1. tetragonal Ti2TaBi (space group P4/mmm, tetragonal), (110) slab, 9.8 Å thick film: r²SCAN mean NN distance 2.787 angstrom, film thickness (nucleus to nucleus) 8.375 angstrom, smallest interatomic separation 2.672 angstrom
2. orthorhombic Cd2ZnSe3 (space group Imm2, orthorhombic), (010) slab, 6.3 Å thick film: HSE E_surf 0.36 J/m2
3. monoclinic TaPtTe5 (space group P21/m, monoclinic), neutral Te-site vacancy (2-fold site), 28-atom simulation cell: HSE06+D3(BJ) N(E) within ~0.4 eV of E_F 0.264 states/eV per atom
4. tetragonal Ca2MgPt4Al3 (space group P-4m2, tetragonal): r²SCAN N(E) within ~0.4 eV of E_F 0.400 states/eV per atom
5. ScNbC2 (space group P63/mmc): r2SCAN+SOC N(E) within ~0.4 eV of E_F 0.248 states/eV per atom
6. orthorhombic Mo3VS4Te4 (space group Imm2, orthorhombic), neutral S-site vacancy (next to 3 Mo), 24-atom supercell, elemental reference states: rVV10 E_f 3.42 eV
7. rhombohedral FeCo3PtNi3 (space group R-3m, rhombohedral), Zn-for-Fe substitution, substitution level 1/4: r²SCAN substitution energy E_sub 0.16 eV
8. Hf3NbN4 (space group R-3m): r2SCAN+SOC (remark: doubtful) N(E) within ~0.4 eV of E_F 0.328 states/eV per atom
9. monoclinic Ba2Ir2S3O (space group Pm, monoclinic): r²SCAN average distance from O to its 2 nearest neighbors 2.048 angstrom, average distance from S to its 2 nearest neighbors 2.336 angstrom
10. LiZrCoGe (space group F-43m), neutral Co-on-Li antisite, 32-atom cell: DFT-LDA calculated widest band gap in the vicinity of the Fermi level 0.523 eV, calculated electronic gap between occupied and empty levels 0.523 eV
11. GaSe (space group P-6m2): rVV10 calculated widest band gap in the vicinity of the Fermi level 0.310 eV, calculated electronic gap between occupied and empty levels 0.310 eV [observed: band gap 2.0 eV (300 K)]
12. YO2 (space group C2/m), (010) surface, 9.3 Å film: HSE mean NN distance 1.938 angstrom, film thickness (nucleus to nucleus) 7.421 angstrom, smallest interatomic separation 1.440 angstrom
13. tetragonal ZrMn2P2 (space group I4/mmm, tetragonal), (100) slab, 5.7 Å thick film: GGA-PBEsol E_surf 2.67 J/m2
14. tetragonal UPAs (space group P4/nmm, tetragonal), (100) slab, 7.6 Å thick film: MACE-MPA-0 (machine-learned potential) E_surf 1.36 J/m2
15. trigonal Mg3Cd2HgTe6 (space group P3m1, trigonal), Li-for-Hg substitution, substitution level 1/4: GGA-PBEsol (remark: doubtful) total magnetization of the cell 0.488 Bohr magnetons, maximum local spin moment 0.059 Bohr magnetons
16. orthorhombic NaCuF3 (space group Pnma, orthorhombic): GGA-PBEsol (remark: doubtful: it relaxed to a cell whose proportions differ from the given one's by over 8%; without LO-TO splitting) highest-frequency Γ mode without LO–TO splitting 426 1/cm